Calculations on Cu2NiSn [P4/nmm] with r²SCAN yield a volume of 13.5 Å³/atom. As measured, Cu2NiSn (Fm-3m) has a volume of 13.26 Å³/atom (diffraction).